Simulation summary

DFT (r2SCAN) run on polar orthorhombic zirconia finished: average volume per atom = 11 A^3/atom; vs measured: volume 11.28 Å³/atom (diffraction)
r²SCAN+U run on NaNi₃O₅ in P2₁/m finished: average volume per atom = 10 A^3/atom
r²SCAN+D4 run on GaGeI3Br2 in P-1, no spin finished: average volume per atom = 37 A^3/atom
DFT (r2SCAN) run on PbHgF₆ in R3̄ finished: average volume per atom = 16 A^3/atom
DFT (PBE) run on Hg₂SiTe₄ in I4₁/a finished: average volume per atom = 87 A^3/atom
r²SCAN+rVV10 run on HgThSe₂ in R3̄m finished: average volume per atom = 35 A^3/atom
r²SCAN+rVV10 run on Ga₂HfS₄ in P3m1 finished: average volume per atom = 22 A^3/atom
DFT (r2SCAN) run on MnBO3 in C2/c finished: average volume per atom = 9 A^3/atom
r²SCAN+D4 run on NH₄HPI₃ in P1̄ finished: average volume per atom = 21 A^3/atom
hybrid DFT (HSE06) run on ThClF₃ in P6̄m2 finished: average volume per atom = 18 A^3/atom
DFT (r2SCAN) run on Cs₄CoO₂Te in I4₁/amd finished: average volume per atom = 44 A^3/atom
r²SCAN+rVV10 run on Pt₃S₂Br₂ in Immm finished: average volume per atom = 22 A^3/atom
DFT (r2SCAN) run on Ca₇As₃ in P6₃mc finished: average volume per atom = 30 A^3/atom
DFT (r2SCAN) run on Ca3Rh2Be2Si4 in Immm finished: average volume per atom = 18 A^3/atom
r²SCAN+U run on bismuth nickel manganese oxide in C2/c finished: average volume per atom = 12 A^3/atom
DFT (r2SCAN) run on K2CaSnO4 in C2/m finished: average volume per atom = 15 A^3/atom
DFT (PBE) run on Cs₂Sn₂O₃ in I2₁3 finished: average volume per atom = 27 A^3/atom; vs measured: Cs2Sn2O3 (Pnma): volume 26.63 Å³/atom (diffraction)
DFT (r2SCAN) run on SrAg₃In₂ in P6/mmm, NM calculation finished: average volume per atom = 24 A^3/atom
r²SCAN+D4 run on cadmium germanium phosphide chalcopyrite finished: average volume per atom = 22 A^3/atom; vs measured: volume 22.15 Å³/atom (diffraction)
DFT (PBE) run on Ni₆Si₂B in P6̄2m finished: average volume per atom = 10 A^3/atom; vs measured: volume 10.38 Å³/atom (diffraction)
r²SCAN+U+rVV10 run on MnNbBr₆ in R3̄ finished: average volume per atom = 27 A^3/atom
DFT (r2SCAN) run on KPt₂Si in P4/mmm, NM calculation finished: average volume per atom = 22 A^3/atom
DFT (r2SCAN) run on TaBe₂B₅ in P4̄m2 finished: average volume per atom = 8 A^3/atom
r²SCAN+U+rVV10 run on Pb₃FeAs₈O₂₄ in P3̄1m finished: average volume per atom = 12 A^3/atom
r²SCAN+rVV10 run on Cs₂NiI₂Br₄ in I4/mmm finished: average volume per atom = 34 A^3/atom
r²SCAN+rVV10 run on Mn2PtAl2 in C2/m finished: average volume per atom = 14 A^3/atom
DFT (r2SCAN) run on YbBi₂O₄I in P4/mmm finished: average volume per atom = 18 A^3/atom; vs measured: volume 17.92 Å³/atom (diffraction)
DFT (r2SCAN) run on CsLiThSe3 in Cmcm finished: average volume per atom = 32 A^3/atom
hybrid DFT (HSE06) run on ZrTiF6 in Fm-3m finished: average volume per atom = 18 A^3/atom; vs measured: volume 17.29 Å³/atom (diffraction)
DFT (r2SCAN) run on Bi₂MoO₆ in Cmce finished: average volume per atom = 13 A^3/atom; vs measured: Bi2MoO6 (Pca21): volume 13.62 Å³/atom (diffraction)
r²SCAN+U run on BeMnF₄ in I4₁/a finished: average volume per atom = 10 A^3/atom
DFT (r2SCAN) run on Na₄Rh₈Sn₃ in Pm3̄m, NM calculation finished: average volume per atom = 17 A^3/atom